Simulation summary

| Formula | Symmetry | System | Method | Remark | Result | expt. |
|---|---|---|---|---|---|---|
| (100)-oriented Pt<sub>2</sub>GeSi surface | Pmn2<sub>1</sub> | 5.5 Å film | PBEsol | - | work function 4.85 eV | - |
| ThP2 | Pnma | - | r2SCAN | - | enthalpy of formation -1.24 eV/atom | - |
| Ag<sub>2</sub>Sr | Imma | - | PBEsol | - | a 4.748 angstrom; b 7.565 angstrom; cell parameter along the c axis 8.191 angstrom; density 6.850 g/cm3; average nearest-neighbor distance 2.940 angstrom; shortest interatomic distance 2.775 angstrom | a = 4.817, b = 7.71, c = 8.263 Å (diffraction, on the paper's own axes) |
| (100)-oriented TiHfO<sub>4</sub> surface | P-42<sub>1</sub>m | 9.5 Å film | PBE | - | electron affinity 4.52 eV | - |
| MgZn2S2Se | P3m1 | (11-20) surface, 7.9 Å film | PBE | - | E<sub>vac</sub> − E<sub>VBM</sub> 6.09 eV | - |
| CrOCl | Pmmn | sheet, 3 layers | r2SCAN+rVV10 | - | average electron effective mass 1.20 mₑ | - |
| Li2AsPSe4 | P1 | - | PET-MAD-S 1.6 (machine-learned potential) | - | mean atomic volume 22.3 Å³ per atom | - |
| (100)-oriented Ti<sub>3</sub>CN<sub>2</sub> surface | P2<sub>1</sub>/m | 5.2 Å film | LDA | - | theoretical energy band gap 0.00 eV | - |
| K2RbCl3 | I4/mmm | (110) surface, 9.5 Å film | PBEsol | - | electron affinity 1.24 eV | - |
| RuLaSi | P4/nmm | Ni substitutional on Ru, 1 in 8 | PBEsol | - | DOS within ~0.4 eV of E<sub>F</sub> 0.631 states/eV per atom | - |
| TiO2 | Imma | N substituting for O (site 1 of 2), under +3% of biaxial strain in the (100) plane, 5% N | PBEsol | - | a 3.697 angstrom; b 3.886 angstrom; cell parameter along the c axis 9.839 angstrom; mean distance between the dopant and its 3 nearest neighbours 2.000 angstrom; relative change in mean atomic volume 0.608 % | - |
| RbCsO<sub>2</sub> | Imm2 | - | HSE06@PBE | - | theoretical direct band gap 3.418 eV | - |
| SnGe<sub>3</sub>Si<sub>2</sub>N<sub>8</sub> | Pm | Sb substitutional on Si (site 1 of 2), 1 in 4 | PBEsol | - | substitutional energy 4.92 eV | - |
| SnSe2 | - | neutral Sn-on-Se antisite in a sheet, under +1.5% of biaxial strain in its plane, 36-atom cell | HSE06 | doubtful | theoretical largest energy gap near the Fermi level 0.751 eV | - |
| Co3NiAg4Cu8 | P3m1 | - | LDA | doubtful: it includes the strain energy of another functional's geometry | formation energy referenced to the P3m1 phases of CoAgCu<sub>2</sub> and NiAgCu<sub>2</sub> 8.204 meV/atom | - |
| Zn<sub>4</sub>SeTe<sub>3</sub> | Amm2 | neutral Te vacancy (site 2 of 2), 32-atom cell, from the pure elements | PBEsol | - | formation energy E<sub>f</sub> 3.02 eV | - |
| CdSnAs2 | R-3m | (11-20) surface, 6.0 Å film | PET-OMAD-S (machine-learned potential) | - | surface energy 0.63 J m⁻² | - |
| InGaS2 | R3m | - | vdW-DF | - | mean atomic volume 27.1 Å³ per atom | - |
| BiSbSeTe<sub>2</sub> | Pm | I substitutional on Te (next to 1 Bi, 2 Sb and 3 Te), 12.5% I | PBE+D3(BJ) | - | a 7.430 angstrom; b 4.310 angstrom; cell parameter along the c axis 10.10 angstrom; mean distance between the dopant and its 6 nearest neighbours 3.400 angstrom; relative change in mean atomic volume 1.823 % | - |
| 2H epsilon-GaSe | - | sheet, 4 layers | PBE+D3(BJ) | - | cleavage energy E<sub>cl</sub> 0.30 J m⁻² | - |
| GeSi<sub>2</sub>C<sub>2</sub>Sn | P3m1 | - | PET-OMat-S (machine-learned potential) | - | enthalpy of formation 0.38 eV/atom | - |
| ZnMg<sub>3</sub>O<sub>4</sub> | Pm-3m | S substitutional on O (next to 6 Mg), 1 in 16 | HSEsol | doubtful: the step to a band edge, which was taken from another method's bands, may not hold here | theoretical largest energy gap near the Fermi level 3.504 eV; theoretical energy separation between the highest filled and lowest empty states 3.504 eV | - |
| (11-20)-oriented ZnMgSe<sub>2</sub> surface | R3m | 12.2 Å film | PBEsol+D3(BJ) | - | electron affinity 3.85 eV | - |
| (100)-oriented Ti<sub>5</sub>ZrN<sub>6</sub> surface | C2/m | 6.4 Å film | PBEsol | - | average nearest-neighbor distance 2.079 angstrom; distance between the top and bottom atomic planes of the slab 4.517 angstrom; shortest interatomic distance 2.015 angstrom | - |
| (110)-oriented rutile RhO<sub>2</sub> surface | - | 9.5 Å film | r2SCAN+rVV10 | doubtful: it includes the strain energy of another functional's geometry | surface energy 1.75 J m⁻² | - |
| (100)-oriented Pb<sub>4</sub>InTe<sub>5</sub> surface | I4/mmm | 4.5 Å film | AM05 | - | work function 3.91 eV | - |
| GaIn<sub>3</sub>Se<sub>4</sub> | P2<sub>1</sub>/m | sheet, 1 layer | LDA | doubtful | E<sub>vac</sub> − E<sub>VBM</sub> 6.01 eV | - |
| monoclinic WNbTe4 | Cm, #8 | free-standing 2D crystal, 1L | PBE+D3(BJ) | - | enthalpy of formation -0.10 eV/atom | - |
| rock-salt KCl | Fm-3m | (001) surface, 9.3 Å film | PBE0@PBE | - | electron affinity 0.66 eV | KCl (Fm-3m): electron affinity 0.413 eV |
| In<sub>2</sub>Sb<sub>2</sub>S<sub>3</sub>Te<sub>3</sub> | Cm | sheet, 1 layer | PBE+D3(BJ) | - | enthalpy of formation -0.28 eV/atom | - |
| Li2CuO2 | Immm | - | HSE06 | - | theoretical energy separation between the highest filled and lowest empty states 2.897 eV; maximum site-projected spin moment 0.667 μB | ordered moment 0.96 μB (for Cu, with the whole moment ascribed to copper, at 1.5 K, by neutron diffraction, on a powder) |
| Co<sub>20</sub>Ti<sub>3</sub>B<sub>6</sub> | Fm-3m | - | PBE | - | DOS within ~0.4 eV of E<sub>F</sub> 1.063 states/eV per atom; spin polarization P close to the Fermi level -47.14 %; maximum site-projected spin moment 1.177 μB | - |